Simulation summary

GGA-PBEsol predicts that Pd7Se2 in P21/c has a D<sub>calc</sub> of 10.88 g/cm3, an E<sub>hull</sub> (compound itself excluded from the hull) of 10 meV per atom and a DOS at the Fermi level of 0.48 per eV per atom.
the study of adsorption in HSE06 (starting from r2SCAN's structures) predicts that the (101) Cu<sub>3</sub>SiS<sub>4</sub> surface in I-42m has a HSE06 adsorption energy of OH of 0.54 eV, an E<sub>ads</sub>(O) from HSE06 of 1.05 eV and a HSE06 adsorption energy difference E<sub>ads</sub>(O) − E<sub>ads</sub>(OH) of 0.51 eV.
r²SCAN predicts that SnSi<sub>23</sub> in Pm-3n has a D<sub>calc</sub> of 2.39 g/cm3, an E<sub>hull</sub> (compound itself excluded from the hull) of 150 meV per atom, a cohesive energy of 4.46 eV per atom and a DOS at the Fermi level of 0.19 per eV per atom.
r2SCAN+rVV10 predicts that Sb<sub>3</sub>AsS<sub>6</sub> in Pmc2<sub>1</sub> has an average volume per atom of 24.0 Å^3/atom.
r²SCAN predicts that MoBiO<sub>4</sub> in P-1 has a G-modulus of 46 GPa and a Young's modulus of elasticity of 114 GPa.
r²SCAN predicts that the (10-12) GdLa<sub>2</sub>O<sub>3</sub> surface in P-3m1 (remark: on (10−12), next to Gd and La) has a r2SCAN final-state (FS) energy of H<sub>2</sub> split into neighbouring adsorbates of -1.16 eV.
a hydrogen-like model (on r2SCAN's band mass) gives interstitial Zn in In4Sn3O12 in P-1 (remark: a hydrogen-like estimate) a donor level below the CBM of 0.01 eV and a min(E<sub>T</sub> − E<sub>V</sub>, E<sub>C</sub> − E<sub>T</sub>) for the deepest defect level of 0.04 eV.
r²SCAN gives ULi<sub>3</sub>O<sub>4</sub> in I4/mmm a bulk elastic modulus of 104 GPa.
r2SCAN+U gives CoMn(PO4)2 in P21/m a D<sub>calc</sub> of 3.77 g/cm3 and an E<sub>hull</sub> (compound itself excluded from the hull) of 33 meV per atom.
r2SCAN+D4 predicts that LaZn3As3 in Pnma has a magnetic moment of 0.00 μ_B/atom.
r²SCAN gives wadeite-type TiRb<sub>2</sub>Si<sub>3</sub>O<sub>9</sub> a D<sub>calc</sub> of 3.60 g/cm3, an E<sub>hull</sub> (compound itself excluded from the hull) of -36 meV per atom and a cohesive energy of 6.02 eV per atom.
r2SCAN+rVV10 predicts that In<sub>2</sub>Cs<sub>3</sub>I<sub>7</sub> in C2/m has a formation energy of -1.15 eV per atom.
r²SCAN predicts that SrNi10Sb6 in Pnma has a magnetic moment of 0.00 μ_B/atom.
r²SCAN gives Pt<sub>7</sub>La in Fm-3m (no spin) a D<sub>calc</sub> of 18.53 g/cm3, a cohesive energy of 5.83 eV per atom and a DOS at the Fermi level of 1.087 per eV per atom.
rev-vdW-DF2 gives Y<sub>3</sub>C in Immm a formation energy of -0.21 eV per atom.
HSE06 predicts that M′-type TaNdO<sub>4</sub> (remark: 4f levels left out) has a calculated energy gap of 5.62 eV.
r²SCAN gives ilmenite-type BiNaO<sub>3</sub> an average volume per atom of 14.3 Å^3/atom. Experimentally, BiNaO3 (R-3) has a volume of 14.31 Å³/atom (diffraction).
r²SCAN predicts that the (131) Sn<sub>3</sub>InY<sub>2</sub> surface in Cmmm has a specific surface energy of 0.75 J m⁻².
r²SCAN predicts that the (310) spinel V<sub>2</sub>ZnO<sub>4</sub> surface has a specific surface energy of 1.67 J m⁻².
r²SCAN predicts that LiNbO3-type ZnSnO3 in R3c has a D<sub>calc</sub> of 6.84 g/cm3, an E<sub>hull</sub> (compound itself excluded from the hull) of 32 meV per atom and a cohesive energy of 4.36 eV per atom.
r²SCAN predicts that CrPd8 in I4/mmm has a magnetic moment of 0.00 μ_B/atom.
r2SCAN+rVV10 predicts that the (11-26) surface of Pb3Se4 in R-3m has a specific surface energy of 0.32 J m⁻².
r²SCAN predicts that the (101) surface of Ti3TaN2 in Cmcm has a specific surface energy of 2.47 J m⁻².
r²SCAN predicts that IrInO<sub>4</sub> in P2<sub>1</sub>/c has a D<sub>calc</sub> of 8.74 g/cm3, an E<sub>hull</sub> (compound itself excluded from the hull) of 24 meV per atom, a cohesive energy of 4.70 eV per atom and a DOS at the Fermi level of 0.16 per eV per atom.
HSE06+D3 gives MgIn2Te2Se2 in P-3m1 a calculated energy gap of 2.10 eV.
r2SCAN+U predicts that LiMnC<sub>2</sub>O<sub>6</sub> in P-1 has a bulk elastic modulus of 74 GPa.
r2SCAN+rVV10 predicts that double perovskite WCa<sub>3</sub>O<sub>6</sub> has a bulk elastic modulus of 136 GPa.
LDA predicts that Ni<sub>25</sub>Si<sub>9</sub> in P-3 has an average volume per atom of 10.3 Å^3/atom.
r²SCAN predicts that GaZn<sub>2</sub>Li in Pmmn has a formation energy of -0.17 eV per atom.
r²SCAN predicts that Sc<sub>4</sub>AsS<sub>3</sub> in I4/mmm has an average volume per atom of 18.4 Å^3/atom.
r2SCAN+rVV10 predicts that the (211) surface of Hg2Sb2O7 in Fd-3m has a specific surface energy of 1.59 J m⁻².
r²SCAN predicts that Hf<sub>3</sub>ScN<sub>4</sub> in Pm-3m has a calculated energy gap of 0.00 eV.